We ran DFT-PBE on CsCl-type YMg and found that its density of states N(E) averaged over approximately EF ± 0.2 eV is 1.219 states/eV per atom and its mean Fermi velocity ⟨vF⟩ is 3.252 10⁵ m/s.
When γ-MgH2 (space group Pbcn) is calculated with DFT-PBEsol, the average volume per atom is 9.8 Å³/atom. As measured, MgH2 (P42/mnm) has a volume of 10.27 Å³/atom (diffraction).
When Ni2PtCoFe4 (space group P4/mmm, tetragonal) is calculated with MACE-MPA-0 (machine-learned potential), the E_form is 0.00 eV per atom.
When TiSnPb2O6 (space group P4/mmm, tetragonal) is calculated with DFT-PBEsol, the D_calc is 8.774 g cm⁻³, the average nearest-neighbor distance is 2.131 Å, the lattice constant a is 4.010 Å, the c is 7.967 Å and the mean bond length between the Pb site and its 12 nearest neighbours is 2.830 Å.
When HfGeSi2O8 (space group I-4m2, tetragonal) is calculated with mBJ, the hole effective mass (harmonic mean over directions) is 2.672 m0.
When Sc3InN4 (space group I4/mmm) is calculated with DFT (LDA), the calculated minimum direct band gap is 0.546 eV.
We ran PET-OMAD-S (machine-learned potential) on CuAg3Br4 (space group R-3m, rhombohedral) (remark: without LO-TO splitting) and found that its highest phonon wavenumber at q = 0 (without LO–TO splitting) is 144 1/cm.
We ran SevenNet-l3i5 (machine-learned potential) on ZrHfSn2O6 (space group P4/mmm, tetragonal) and found that its average volume per atom is 14.5 Å³/atom.